DFT results

HSE12s run on Pt3Ag2, (0001) film, about 12 Å thick, with Ni for the outermost Pt (remark: doubtful: the run may have ended in a false, metastable or unconverged electronic or spin state) finished: work function φ = 4.05 eV
GAM run on rhombohedral Fe₃Te₄ [R3̄, no. 148], substitutional S impurity at the Te site (3-fold site), 1-in-16 replacement (remark: doubtful: it includes the strain energy of another functional's geometry) finished: substitutional energy = -0.34 eV
HSE06 run on trigonal Mg₂Pd₃Sn [P3̄m1, no. 164] (remark: doubtful: it includes the strain energy of another functional's geometry) finished: enthalpy of formation = -0.86 eV/atom
SCAN+rVV10 run on SrAu2SiSe4 [I222], (100) surface, 13.1 Å film (remark: doubtful: it includes the strain energy of another functional's geometry) finished: surface energy per unit area = 0.51 J/m²
r²SCAN+SOC run on orthorhombic Zn₃S₂Se (110) surface [Cmc2₁, no. 36], 3.8 Å thin film finished: ionization energy = 6.38 eV
r2SCAN run on Sc4IrNiCu2 [R-3m], neutral Ir vacancy, 32-atom cell finished: mean radial displacement of the defect's first coordination shell (positive outward) = -0.017 Å, maximum change in position of a host atom = 0.084 Å
HSE06 run on monoclinic ordered In₀.₂₅Ga₀.₇₅As₀.₅Sb₀.₅ [C2, no. 5], substitutional Al impurity at the Ga site (site 2 of 2), 1-in-12 replacement finished: calculated widest gap in the density of states around EF = 0.782 eV, calculated E_gap (HOMO-LUMO) = 0.782 eV
LDA run on Hf2N2O [P21/m], (010) surface, 6.8 Å film finished: ionization energy = 4.63 eV
r²SCAN+rVV10 run on rhombohedral HfS₂ [R3̄m, no. 166], 2D form, 1-layer slab finished: ionization energy = 6.71 eV
PBEsol run on triclinic ordered Ba₀.₅Sr₀.₂₅Ca₀.₂₅Se₀.₇₅S₀.₂₅ [P1, no. 1] finished: enthalpy of formation = -2.06 eV/atom
vdW-DF2 run on Ba2SbTe5 [I4mm], Sn substituting for Sb, 1 in 4 (remark: doubtful) finished: substitutional energy = -0.27 eV
PET-OMAD-S (machine-learned potential) run on MgCd3ZnS3Se2 [Cm] finished: transverse sound velocity vt of the polycrystalline aggregate = 1.976 km s⁻¹, θD from the mean sound velocity = 228.3 K
rVV10 run on Y2CBr2 [R-3m], sheet, 3 layers finished: average electron effective mass = 0.35 m0
HSE06 run on monoclinic Sr₂SnO₂S₂ [C2/m, no. 12] finished: minimum nearest-neighbour distance = 1.972 Å
r²SCAN+rVV10 run on trigonal TiPdGe [P31m, no. 157], substitutional Cr impurity at the Ti site, 1-in-9 replacement finished: density of electronic states g(E) within roughly 0.4 eV on either side of the Fermi level = 0.599 states/eV per atom, spin polarisation near the Fermi level = 5.59 %, total spin magnetic moment of the cell = 1.948 Bohr magnetons, maximum local spin moment = 3.564 Bohr magnetons
sX-LDA run on α-Li₂O, substitutional Fe impurity at the Li site, 1-in-32 replacement (remark: doubtful) finished: calculated widest gap in the density of states around EF = 4.123 eV; vs measured: undoped Li2O (Fm-3m): optical gap = 6.6 eV (optical absorption)
rVV10 run on monoclinic ordered HfS₁.₅Se₀.₅ [Pm, no. 6], 2D form, 2-layer slab finished: average electron effective mass = 0.43 m0
HSE06 run on HfZrMoN3 [P63mc], C substituting for N (next to 3 Hf and 3 Mo), 1 in 24 finished: density of electronic states g(E) within roughly 0.4 eV on either side of the Fermi level = 0.362 states/eV per atom
r²SCAN+rVV10 run on ZnInAsTe [R3m], (11-20) surface, 4.3 Å film finished: surface energy per unit area = 0.48 J/m²
HSE06 run on monoclinic Pb₃SSeTe (110) surface [P2₁/m, no. 11], 7.7 Å thin film finished: calculated Eg = 1.79 eV
PBEsol run on orthorhombic Al₄TiGeO₁₀ [Amm2, no. 38], neutral Al vacancy (site 2 of 2), 48-atom simulation cell, with respect to the elemental phases finished: E_f = 12.49 eV
LDA run on monoclinic RbAuSeS₂ (110) surface [C2/c, no. 15], 10.9 Å thin film (remark: doubtful: it includes the strain energy of another functional's geometry) finished: surface energy per unit area = 0.34 J/m²
r²SCAN+D3(BJ) run on A15 Mo3Ge [Pm-3n], W substituting for Mo, 16.7% W finished: density of electronic states g(E) within roughly 0.4 eV on either side of the Fermi level = 0.466 states/eV per atom
PBEsol run on tetragonal La₂PdCu₃Al₄ [P4̄m2, no. 115], neutral La-on-Cu antisite (4-fold site), calculated in a cell of 40 atoms finished: density of electronic states g(E) within roughly 0.4 eV on either side of the Fermi level = 0.621 states/eV per atom
PBEsol run on NiPbF6 [R-3], (10-10) surface, 4.5 Å film finished: EA = 6.81 eV
r2SCAN run on monoclinic InGa₃Al₂Sb₆ [C2, no. 5], neutral Al-on-Ga antisite (site 2 of 3), 36-atom simulation cell, with respect to the elemental phases finished: E_f = -0.09 eV
BEEF-vdW run on tetragonal Mg₂FePd₉ [P4/mmm, no. 123], neutral Mg-on-Pd antisite (site 3 of 4), 48-atom simulation cell, with respect to the elemental phases (remark: doubtful: it includes the strain energy of another functional's geometry) finished: E_f = -0.82 eV
PBEsol run on spinel Ni₂GeO₄, substitutional P impurity at the O site, 1-in-32 replacement finished: total spin magnetic moment of the cell = 29 Bohr magnetons, maximum local spin moment = 1.546 Bohr magnetons
SCAN+rVV10 run on tetragonal YTi₂Ga₂ [I4/mmm, no. 139] (remark: doubtful: it includes the strain energy of another functional's geometry) finished: enthalpy of formation = -0.57 eV/atom
r2SCAN run on tetragonal ordered Ta₀.₁Nb₀.₉ (101) surface [P4/mmm, no. 123], 12.8 Å thin film finished: surface energy per unit area = 2.49 J/m²
r2SCAN run on hexagonal Ti₆CuAl [P6̄m2, no. 187], neutral Ti vacancy (site 1 of 2), 24-atom simulation cell, with respect to the elemental phases finished: E_f = 2.04 eV
r2SCAN run on cubic TiV₂ [Fd3̄m, no. 227], substitutional W impurity at the Ti site, 1-in-8 replacement finished: cell parameter a = 7.070 Å, mean distance between the dopant and its 16 nearest neighbours = 2.937 Å, atomic volume change ΔΩ/Ω0 = -0.925 %